Computed values

Compound, Space group, System, experimental value, Theory, Remark, Result
LuNixMn1−xO3 (x = 0.5), Pnma, disordered solid solution, undoped LuNi0.5Mn0.5O3 (P21/c): band gap 1.56 eV (UV-visible absorption), HSE, -, calculated band-gap energy 1.65 eV
Zn2(BO3)(OH), P2_1, "(10-1) surface plane, OH termination above Zn, from the bulk band edges", -, r²SCAN, -, ionization energy 5.63 eV
ScZr2, Cmcm, "(110) surface plane, ScZr termination above 2 Zr", -, r²SCAN, -, direction-averaged surface stress (tensile positive) 2.5 N/m
TiSn3O8, Immm, "Al_{Sn}, site 2b at 0 0.5 0.5", -, r2SCAN with HSE06 band edges, -, luminescence band width at 300 K for capture of an electron by the defect with charge 0 0.66 eV
beta-trisilicon tetranitride, -, C_{N}–P_{Si} complex, -, HSE, some electrons of C_N–P_Si(-4) may be the host's own; C_N–P_Si(-4) may not be converged, M_tot (q = -4) 0 Bohr magnetons
La3Ni2Ge4, C2/m, -, -, r²SCAN, -, volume per atom 22.1 A^3/atom
Sr2Pd2In, C2/c, "(001) surface plane, a half layer of In termination above Sr", -, r²SCAN, -, E_vac − E_F 2.86 eV
yttrium scandium aluminium garnet (Y3Sc2Al3O12), Ia-3d, "pair of Al_Sc and Sc_Al antisite defects, charge: 0", -, r²SCAN, -, formation energy of a close antisite pair 1.13 eV
post-aragonite barium carbonate, -, "N_{O}, site 4e at 0.25 0.55 0.63", -, HSE, -, (0/+) thermodynamic transition level above the valence band edge 0.80 eV; (0/+) thermodynamic transition level below the conduction band edge 5.67 eV; (-/0) thermodynamic transition level above the valence band edge 2.78 eV; (-/0) thermodynamic transition level below the conduction band edge 3.69 eV
InAgSeS, Cc, "substitutional Er on the Ag site, growth conditions most conducive to defect formation", -, r2SCAN+rVV10 with HSE06 band edges, further charges may be stable, formation energy at the VBM for charge state +2 0.55 eV; formation energy at the VBM for charge state +1 1.71 eV; formation energy at the VBM for charge state 0 2.92 eV
SrGa2Sb2O7, R32, -, -, r²SCAN, -, formation energy relative to the convex hull 32 meV per atom; cohesive energy per atom 4.72 eV/atom; ρ 4.77 g/cm^3; formation energy E_f calculated with spin–orbit coupling (SOC) -2.009 eV/atom
Fe6Al2B, P-62m, "(10-10) surface plane, Fe termination above Al", -, r²SCAN, -, direction-averaged surface stress (tensile positive) 2.3 N/m
Ba2MgUO6, Fm-3m, "(110) surface, ending in half a plane of O over Ba2MgUO2", -, r²SCAN, -, energy of occupied surface states above the valence band maximum 0.79 eV; direction-averaged surface stress (tensile positive) -0.1 N/m
beta-manganese(II) pyrovanadate, -, "(111) surface plane, O termination above O", -, r2SCAN+U, -, outward relaxation of surface O atoms relative to the slab center -0.11 angstrom
Sr4Cu3Mn2O4S4, Ibam, "(011) surface plane, a half layer of Mn termination above S", -, r²SCAN, -, surface energy γ̄ (mean of top and bottom surfaces) 0.86 J/m^2; half the trace of the mean surface stress tensor (tensile positive) -0.1 N/m
CdZnTeSe, R3m, "(01-18) surface plane, CdSe termination above ZnTe, from the bulk band edges", -, HSE, -, ionization energy 5.97 eV